Simulation summary

compound, space group, system, functional, remark, result, measured
TlIn5S8, Cm, -, r²SCAN+rVV10, -, bulk modulus K 45 GPa, -
CuZnGaSe3, Cm, -, HSE06 hybrid DFT, -, "HSE06 Fermi surface complexity factor for electrons 0.9; effective mass m* of electrons along the axis of smallest mass from the HSE06 hybrid functional 0.12 m_0; m_e* (HSE06, heaviest direction) 0.15 m_0; smallest HSE06 direct gap between the first and second conduction bands near the band edge 1.86 eV; assured n-type complexity factor calculated with the HSE06 hybrid functional 0.9; assured electron density-of-states effective mass (HSE06) 0.12 m_0", -
Al3O3(PO4), R3m, (10-11) slab, r2SCAN meta-GGA, may be polar, surface formation energy 2.01 J m⁻², -
Fe8Si, I4/mmm, (301) surface, r2SCAN meta-GGA, -, surface formation energy 2.29 J m⁻², -
VWO4, C2/m, -, r²SCAN+U, -, V/N 12.7 Å^3/atom, -
Pr12Ni6Zn, Im-3, -, r2SCAN meta-GGA, -, formation energy per atom -0.19 eV per atom, -
TaNbB, Cmcm, -, r²SCAN+rVV10, -, V/N 13.5 Å^3/atom, -
Sc6Co2In, Immm, -, "r²SCAN, from the optical spectrum", -, conduction-electron plasma energy 1.55 eV, -
CoSbS, P2_13, -, r2SCAN meta-GGA, -, V/N 16.5 Å^3/atom, CoSbS (Pmn21): volume = 17.15 Å³/atom (diffraction)
gudmundite (FeSbS), -, -, "strained cells' levels (r²SCAN, without spin-orbit coupling)", -, CBM deformation potential E_def 2.0 eV, -
Ba2CuSn3, Fmmm, (111) slab, r2SCAN meta-GGA, -, surface formation energy 0.56 J m⁻², -
Y8P4S3, C2/m, -, r2SCAN meta-GGA, -, magnetization M 0.00 μ_B/atom, -